With r2SCAN+U, we obtain for WNiMg2O6 (No. 146) an E(VB) − E(VB−1) in the spin channel of the valence-band maximum of 0.01 eV.

Calculations on Rh2Cr (No. 194) with DFT (r2SCAN) yield a Cr 3d PDOS at E_F (states/eV/Cr atom) of 0.58 and a Rh 4d PDOS at E_F (states/eV/Rh atom) of 0.72.

With DFT (r2SCAN), we obtain for AuK2H3 (No. 15) an E_form of -0.27 eV atom⁻¹.

Calculations on Zn2Cu7Mg3 (No. 166) with DFT (r2SCAN) yield a lightness in the CIE L*a*b* color space of 88, a colour parameter a* of 3, a CIELAB b* (+ yellow, − blue) of 7 and a chroma C* of 8.

With r2SCAN+rVV10, we obtain for C4H2O4Pb (P21/c) a bulk modulus B of 22 GPa.

Calculations on MgCa3Ba (No. 221) with DFT (r2SCAN) yield a Ba 5d PDOS at E_F (states/eV/Ba atom) of 1.27 and a Ca 3d PDOS at E_F (states/eV/Ca atom) of 0.68.

With DFT (r2SCAN), we obtain for In2Pt4YCa (No. 187) an average volume per atom of 20.3 Å³/atom.

With r2SCAN+rVV10, we obtain for C4H3N3O4 (No. 14) an average volume per atom of 9.6 Å³/atom. Experiment gives it a volume of 10.31 Å³/atom (295 K, diffraction).

With r2SCAN+rVV10, we obtain for Sr3ZnN (Pm-3m) an E_form of -0.44 eV atom⁻¹.

With r2SCAN+rVV10, we obtain for Rb2Cd3Br8 (C2/m) an electron effective mass m_n* (density of states) of 0.39 m_e, an effective conduction band density of states (300 K) of 6e+18 cm⁻³, an energy separation to the next conduction band of 0.98 eV, a hole mass of 6.7 m_e, a hole DOS mass m_dh of 11 m_e and a valence-band effective DOS at 300 K of 9.8e+20 cm⁻³.

Calculations on GaZn5Au8 (No. 82) with DFT (r2SCAN) yield a ⟨ε_2^inter⟩ (800–2500 nm) of 82.

Calculations on Mn2ScO5 (Pbam) with hybrid DFT (HSE06) yield a calculated smallest valence-to-conduction band separation at the same k-point of 3.14 eV.

With DFT (r2SCAN), we obtain for Al8AuY2 (No. 123) a closest Au–Al contact distance of 2.60 Å, a nearest-neighbour Al–Al distance of 2.92 Å and a closest Y–Al contact distance of 2.99 Å.

Calculations on Bi2MnScO6 (C2/c) with r2SCAN+U yield an E(VB) − E(VB−1) in the spin channel of the valence-band maximum of 0.01 eV.

With r2SCAN+rVV10, we obtain for C18H13BrS (No. 2) a Br NQCC (absolute value) of 556 MHz and a highest nuclear quadrupole resonance frequency of bromine of 279 MHz.

With DFT (r2SCAN), we obtain for Ag15In4Sn (P4/mmm) an E_form of -0.03 eV atom⁻¹.